compound	space group	case	experiment	method	remark	result
zirconium rhodium germanide (ZrRh₆Ge₄)	P-6m2, hexagonal	neutral rhodium vacancy defect (Vac_Rh) (5-fold site), 33-atom supercell, elemental reference states	-	DFT-r2SCAN	-	formation enthalpy 1.5 eV
palladium telluride (PdTe₅)	P2/m, monoclinic	(100) surface plane, slab thickness = 20.3 Å	-	DFT-r2SCAN	-	average nearest-neighbor distance 2.762 Å; distance between the top and bottom atomic planes of the slab 18.87 Å; shortest nearest-neighbor distance 2.657 Å
Zn₆S₅Se	C2, monoclinic	-	-	DFT (LDA)	-	calculated electronic band gap 1.6 eV
strontium nickel phosphide (SrNi₅P₂)	Immm, orthorhombic	-	-	PET-OMat-S (machine-learned potential)	-	mean atomic volume 14 Å³ per atom
SnGe₂Te₃	P3m1, trigonal	-	-	TASK	-	calculated minimum direct band gap 0.921 eV
gadolinium rhodium silicide (GdRhSi)	Pnma, orthorhombic	(110) surface plane, slab thickness = 3.7 Å	-	optPBE-vdW	-	electron work function 3.6 eV
Y₂SeSTe	Imm2, orthorhombic	-	-	HSE12	-	bulk elastic modulus 46 GPa
Mg6PtAg2	P-3m1	-	-	SevenNet-l3i5 (machine-learned potential)	without LO-TO splitting	maximum zone-center phonon frequency (no LO-TO splitting) 261 cm-1
Ba-Mg-Ag compound BaMgAg	P4/nmm, tetragonal	(100) surface plane, slab thickness = 11.7 Å	-	DFT-HSE06	doubtful: it includes the strain energy of another functional's geometry	surface energy σ 0.5 J m⁻²
Ir-Rh compound Ir₃Rh	-	(0001) surface slab, ≈11-Å-thick layer	-	DFT-HSE06	-	electron work function 5.6 eV
α-NiMoO4	C2/m	Re substituting for Mo (site 2 of 2), 1 in 4	-	DFT-PBEsol	-	total spin magnetic moment of the cell 7 Bohr magnetons; max. atomic spin moment m_s 1.477 Bohr magnetons
Ba₂Zn₂O₂SeTe(11-20)	P3m1, trigonal	slab thickness = 4.2 Å	-	DFT-HSE06	-	electron affinity (EA) 1.5 eV
In2Al5GaSe4S4	Cm	-	-	HSE06+D3	-	calculated electronic band gap 1.8 eV
orthorhombic strontium hafnate	Pnma, orthorhombic	phosphorus on the oxygen site (P_O) (site 1 of 2), 1 of 24 replaced	SrHfO3 (Pnma): band gap 6.1 eV (film, spectroscopic ellipsometry)	DFT-PBEsol	-	calculated largest eigenvalue gap in the neighborhood of the Fermi level 2.230 eV; calculated electronic gap between occupied and empty levels 0.355 eV
V-Os compound VOs	Pm-3m, cubic	neutral osmium vacancy defect (Va_Os), 32 atoms/cell	-	DFT-r2SCAN	-	mean outward displacement of first-shell atoms from the defect site -0.147 Å; maximum change in position of a host atom 0.147 Å
Rh-Ni compound RhNi₃	I4/mmm, tetragonal	(100) surface plane, slab thickness = 7.1 Å	-	HSEsol	doubtful	electron work function 4.5 eV
InBiTe2	R3m	Tl substituting for In, 1 in 7	-	MACE-MPA-0 (machine-learned potential)	-	energy of substitution -0.3 eV
NiPS	Pca21	-	NiPS (P213): volume 14.16 Å³/atom (diffraction)	DFT-PBEsol	-	mean atomic volume 14 Å³ per atom
hafnium titanium telluride (Hf₂TiTe₆)	P-3m1, trigonal	selenium on the tellurium site (Se_Te) (site 1 of 3), 1 of 24 replaced	-	DFT-r2SCAN	-	DOS within ~0.4 eV of E_F 0.300 states/eV per atom
lanthanum rhodium silver arsenide (La₂Rh₄AgAs₃)	C222, orthorhombic	copper on the rhodium site (Cu_Rh) (site 2 of 3), 1 of 12 replaced	-	r2SCAN+SOC	doubtful: it includes the strain energy of another functional's geometry	energy of substitution 1.2 eV
Fe-Ni compound Fe₃Ni₅	R3m, rhombohedral	aluminum on the nickel site (Al_Ni) (site 1 of 5), 20% Al doping	-	DFT-PBEsol	-	unit cell dimension a 2.502 Å; unit cell dimension c 48.34 Å; mean dopant–neighbour distance over the 12 closest atoms 2.507 Å; ΔV/V (per-atom volumes) 2.267 %
hafnium tantalum antimonide (HfTa₃Sb₄)	R3, rhombohedral	-	-	PET-OMat-S (machine-learned potential)	-	bulk elastic modulus 131 GPa
Ca-Pd-Ag compound CaPd₂Ag₄	I4/mmm, tetragonal	neutral antisite palladium on the silver sublattice (Pd_Ag), 28 atoms/cell	-	r2SCAN+D3(BJ)+SOC	-	DOS within ~0.4 eV of E_F 0.331 states/eV per atom
Mg-Ni-Ga compound MgNi₂Ga	P4/mmm, tetragonal	(110) surface plane, slab thickness = 6.2 Å	-	HISS+SOC	-	calculated electronic band gap 0.0 eV
SiSn(010)	Pnnm, orthorhombic	film thickness: 12.7 Å, termination: H	-	LAK	doubtful: it includes the strain energy of another functional's geometry	E_surf with the bulk solid and H₂ molecules as reference states 0.206 J m⁻²
calcium lanthanum tin nitride (CaLa₂SnN)	P4/mmm, tetragonal	neutral lanthanum vacancy defect (Vac_La), 30-atom supercell, elemental reference states	-	r2SCAN-L	doubtful: it includes the strain energy of another functional's geometry	formation enthalpy 1.2 eV
LaLuCu₂O₂Se₂	P4mm, tetragonal	neutral antisite copper on the lutetium sublattice (Cu_Lu), 32 atoms/cell	-	PBEsol+SOC	doubtful: the moment doesn't fit the electron count, so bands are partly filled on this k-mesh	total spin magnetic moment of the cell 0.913 Bohr magnetons; max. atomic spin moment m_s 0.502 Bohr magnetons; largest magnitude of the atomic orbital moment μ_L 0.102 Bohr magnetons
La-Au-Sn compound La₅AuSn₂	Pbam, orthorhombic	antimony on the tin site (Sb_Sn), 12.5% Sb doping	-	DFT-r2SCAN	-	DOS within ~0.4 eV of E_F 0.929 states/eV per atom
V-Ru compound V₂Ru	I4/mmm, tetragonal	iron on the ruthenium site (Fe_Ru), 1 of 9 replaced	-	DFT-r2SCAN	-	energy of substitution 1.2 eV
Ag-Cu-In compound Ag₂CuIn₄	C2/m, monoclinic	(110) surface plane, slab thickness = 8.1 Å	-	DFT-r2SCAN	-	surface energy σ 0.8 J m⁻²
Y₂TeS(11-20)	P6₃/mmc, hexagonal	slab thickness = 8.0 Å	-	DFT-HSE06	-	DOS within ~0.2 eV of E_F 0.458 states/eV per atom
Ti-Ir-Al compound TiIr₄Al₅	P4/mmm, tetragonal	(110) surface plane, slab thickness = 8.3 Å	-	DFT-r2SCAN	-	surface energy σ 2.1 J m⁻²